PBE gives tetragonal ordered In0.5Ga0.5N [P4/mmm] a G_VRH of 103.3 GPa, a Young's modulus E in the Hill approximation of 257.7 GPa, a single-crystal elastic constant C11 of 329.7 GPa, a single-crystal elastic constant C12 of 53.79 GPa, a single-crystal elastic constant C13 of 123.2 GPa and a single-crystal elastic constant C33 of 264.9 GPa. LAK gives tetragonal InSc2YN4 [I-4m2] (remark: doubtful: it includes the strain energy of another functional's geometry) a formation energy per atom of -1.46 eV atom⁻¹. PBEsol predicts that beta-lithium gallate has a formation energy per atom of -2.10 eV atom⁻¹. LDA gives a sheet of MoNbS4 a density of states N(E) averaged over approximately EF ± 0.2 eV of 0.451 states/eV per atom. PBEsol gives trigonal Zn3HgS2Te2 [P3m1] a volume per atom of 24.9 A^3/atom. PBEsol gives orthorhombic Sb2WSe6 [Aea2] a density of states N(E) averaged over approximately EF ± 0.4 eV of 0.265 states/eV per atom. PBE gives V12AlGe3 [Pmmm] a lattice parameter a of 4.770 Å, a b of 4.786 Å and a lattice parameter c of 9.539 Å. PBEsol+SOC predicts that HfTiN2 [P-6m2] has a theoretical electronic band gap of 0.00 eV. GW (G0W0 from PBEsol) gives argutite (germanium dioxide) (under 2.5 GPa) a theoretical smallest direct gap of 3.871 eV. Experimentally, GeO2 (rutile, P42/mnm) at ambient pressure has a band gap of 4.68 eV (10 K, optical absorption). rev-vdW-DF2 gives hexagonal gallium nitride (GaN) [P63/mmc] (under 1.5 GPa) a hole effective mass mh* harmonically averaged over directions of 1.587 mₑ. Experimentally, GaN (hexagonal, P63mc) at ambient pressure has a hole mass of 0.8 m_e (300 K). rev-vdW-DF2 gives cubic Rh3Hf [Pm-3m] (under biaxial strain of -2.4% in the (001) plane) a volume per atom of 14.8 A^3/atom. As measured, unstrained Rh3Hf (Pm-3m) has a volume of 14.96 Å³/atom (diffraction). PBEsol gives vacancy-ordered double perovskite cesium zirconium chloride a lattice parameter a of 10.41 Å, a density ρ of 3.352 g/cm³ and an average nearest-neighbor distance of 2.733 Å. In the lab, it shows a = 10.407 Å (cubic) and a density of 3.33 g/cm³ (cubic). PBE gives rhombohedral Al4YN5 [R-3m] a hole effective mass mh* harmonically averaged over directions of 0.438 mₑ. r2SCAN predicts that orthorhombic Ti3SrBa2O9 [Cmmm] (-1.6% uniaxial deformation along [100]) has a theoretical electronic band gap of 2.16 eV. LDA predicts that hexagonal MoW2TaS8 [P-6m2] (remark: doubtful: it includes the strain energy of another functional's geometry) has a formation energy per atom of -1.08 eV atom⁻¹. PBE gives rhombohedral magnesium oxide (MgO) [R-3m] a density ρ of 3.465 g/cm³, an average nearest-neighbor distance of 2.124 Å, a lattice parameter a of 2.991 Å, a lattice parameter c of 59.83 Å and a shortest interatomic distance involving Mg of 2.117 Å. When MgO (magnesia, Fm-3m) is measured, the density is 3.58 g/cm³. PBE gives trigonal CrLiAsCl [P3m1] (remark: without LO-TO splitting) a highest optical phonon frequency at Γ of 318 1/cm. PBE predicts that La3Fe2Ga7 [Cmmm] has a lattice parameter a of 4.371 Å, a b of 26.47 Å and a lattice parameter c of 4.401 Å. PBE predicts that tetragonal FeNiKAs2 [I-4m2] has a volume per atom of 20.0 A^3/atom. PBEsol predicts that orthorhombic HfMgH3 [Cmcm] has a formation energy per atom of -0.24 eV atom⁻¹. PBE predicts that MgZnW2O8 [P2] (+2% biaxial strain in the (001) plane) has a me* of 1.50 mₑ. PBEsol predicts that Co3AgCuIn [P-6m2] (at 2.5 GPa) (remark: doubtful) has a magnetic moment per atom of 0.69 μ_B/atom. vdW-DF-cx gives gamma-GaSe [R3m] (+3% biaxial strain in the (0001) plane) a volume per atom of 26.1 A^3/atom. When unstrained GaSe (P63/mmc) is measured, the volume is 24.24 Å³/atom (diffraction). PET-MAD-S 1.6 (machine-learned potential) predicts that monoclinic In3Cu2 [C2/m] has a volume per atom of 19.2 A^3/atom.